## CoCuAl3 (P3m1)
PBEsol results
mean atomic volume: 13.8 Å³/atom

## MgSr (Pm3̄m)
LDA results
mean atomic volume: 33.6 Å³/atom

## NbRuRhAl (P4mm)
PBEsol results
mean atomic volume: 14.3 Å³/atom

## Al₂ScInN₄ (P4mm)
PET-OMAD-S (machine-learned potential) results
mean atomic volume: 10.3 Å³/atom

## CuAuSn (I4/mmm)
PBEsol results
mean atomic volume: 17.7 Å³/atom

## Sc₂TiB₆ (R3̄m)
PBE results
mean atomic volume: 9.5 Å³/atom

## zinc-blende cadmium telluride, +3.6% biaxial strain in the (001) plane
PBE results
mean atomic volume: 37.2 Å³/atom
measured: unstrained CdTe (F-43m): volume 34.01 Å³/atom (diffraction)

## c-boron nitride, -2.4% uniaxial strain along [110]
PET-OMat-S (machine-learned potential) results
mean atomic volume: 5.8 Å³/atom
measured: unstrained BN (F-43m): volume 5.91 Å³/atom (diffraction)